When the (100) FeB$_2$ surface (Pnma, #62) (9.6-Å-thick slab) is calculated with DFT (PBEsol), the E$_{surf}$ is 3.14 J m⁻².

When ordered Hf$_{0.5}$Zr$_{0.5}$O$_2$ (P2$_1$, #4) is calculated with SevenNet-l3i5 (machine-learned potential), the atomic volume is 12.0 Å3/atom.

When the (110) surface of CsCl-type RhIn (Pm-3m) (6.8 Å film) is calculated with WC, the DOS within ~0.2 eV of E$_F$ is 0.563 states/eV per atom.

We ran DFT (PBE) on the (001) MnFeGe$_2$ surface (P2$_1$, #4) (4.7-Å-thick slab) and found that its DOS within ~0.2 eV of E$_F$ is 0.644 states/eV per atom, its spin polarization P close to the Fermi level is -29.09 % and its maximum atom-resolved spin moment is 2.673 μ_B.

When a neutral zirconium vacancy in monoclinic ZrO$_2$ (24 atoms per supercell) is calculated with DFT-LDA, the calculated widest gap in the density of states around E$_F$ is 3.165 eV and the calculated HOMO-LUMO gap is 0.000 eV. Experimentally, undoped ZrO2 (P21/c) has a band gap of 5.5 eV.

When an indium dopant on a germanium site (site 2 of 2) in CdGeAs$_2$ (Amm2, #38) (site fraction 1/8) is calculated with DFT (PBE), the a-axis length is 8.505 Å, the lattice parameter b is 8.414 Å, the length of lattice vector c is 12.12 Å, the mean dopant-site bond length (CN = 4) is 2.672 Å and the relative change in volume per atom is 0.895 %.

When ordered Hf$_{0.25}$Zr$_{0.75}$O$_2$ (Pmm2, #25) is calculated with DFT (PBE), the a-axis length is 3.615 Å, the lattice parameter b is 7.227 Å and the length of lattice vector c is 5.267 Å.

When Li$_{12}$Cl$_9$I$_2$Br (C2/m, #12) is calculated with PBE+D3(BJ), the energy of mixing ΔE$_{mix}$ (reference states: Li$_4$Cl$_3$Br and Li$_4$Cl$_3$I, both in space group R-3m) is 1.351 meV per atom.